Calculated properties

formula & symmetry & system & theory & remark & top zone-centre optical mode [1/cm] & measured \\
\hline
Pb$_4$Ga$_4$GeS$_{12}$ & P-42$_1$c & (001) biaxial strain, ε = +3.6% & HSE06 & without LO-TO splitting & 391 & - \\
C$_5$H$_5$NTe$_3$ & P-1 & - & r2SCAN+D3(BJ) & without LO-TO splitting & 3122 & - \\
Ti$_5$WMn$_4$ & P4/mmm & - & HSE06 & without LO-TO splitting & 351 & - \\
palladium monotelluride (PdTe) & Fm-3m & +1.5% biaxial (001) strain at constant perpendicular cell length & optB88-vdW & without LO-TO splitting & 134 & - \\
Cu$_2$HgSiSeTe$_3$ & P1 & - & PET-OMAD-S (machine-learned potential) & without LO-TO splitting & 347 & - \\
Mg3BeN2O & P4/mmm & - & HISS & without LO-TO splitting & 1356 & - \\
YbMnIn$_5$ & P4/mmm & - & MACE-MPA-0 (machine-learned potential) & without LO-TO splitting & 151 & - \\
CaBi2GeO6 & R3 & - & SevenNet-0 (machine-learned potential) & without LO-TO splitting & 605 & - \\
Mg$_2$LaTaO$_6$ & C2/m & - & MACE-MPA-0 (machine-learned potential) & without LO-TO splitting & 767 & - \\
Lu4InGaN2 & P-6m2 & - & PET-OMat-S (machine-learned potential) & without LO-TO splitting & 371 & - \\
Ge$_2$SnTe$_4$ & C2/m & - & PET-MAD-S 1.6 (machine-learned potential) & without LO-TO splitting & 191 & - \\
MgMn$_2$NbO$_6$ & P1 & - & HSE12 & without LO-TO splitting & 775 & - \\
V$_4$Ga$_2$GeC & P-3m1 & - & SevenNet-l3i5 (machine-learned potential) & without LO-TO splitting & 620 & - \\
lithium phosphate (Li$_3$PO$_4$) & I-42m & - & PBEsol & without LO-TO splitting & 983 & Li3PO4 (Pnma): highest zone-centre phonon = 1153 cm⁻¹ (powder, infrared absorption) \\
MoTiCSi & R3m & - & PET-MAD-S 1.6 (machine-learned potential) & without LO-TO splitting & 627 & - \\
matlockite-type BaFBr & - & - & PBEsol & without LO-TO splitting & 264 & - \\
Ir$_5$GaAl$_4$ & P4/mmm & - & PBEsol & without LO-TO splitting & 428 & - \\
SrCaSn$_4$ & P2/m & - & MACE-MPA-0 (machine-learned potential) & without LO-TO splitting & 151 & - \\
ScPt$_2$Ag & P4/mmm & - & PET-MAD-S 1.6 (machine-learned potential) & without LO-TO splitting & 210 & - \\
Mo3Al2 & P4/mbm & - & PBEsol & without LO-TO splitting & 493 & - \\
ScPtCuTl & F-43m & - & PET-OMat-S (machine-learned potential) & without LO-TO splitting & 186 & - \\
MnCo & Pm-3m & - & r2SCAN & without LO-TO splitting & 275 & - \\
murdochite-type Mg$_6$MnO$_8$ & - & - & PET-OMat-S (machine-learned potential) & without LO-TO splitting & 586 & - \\
Fe3Ir & P4/mmm & - & PBEsol & without LO-TO splitting & 296 & - \\